{"compound": "KSbS2", "space_group": "C2/c", "system": "+3.38% [001]/[010] shear strain", "method": "SCAN", "directionally averaged hole effective mass (harmonic mean) [m₀]": 0.916}
{"compound": "alpha-GaHO2", "space_group": "Pnma", "method": "MACE-MPA-0 (machine-learned potential)", "E_f [eV per atom]": -1.7, "experiment": "formation enthalpy -705.1 kJ/mol (powder, from solubility measurements and heat-capacity entropy)"}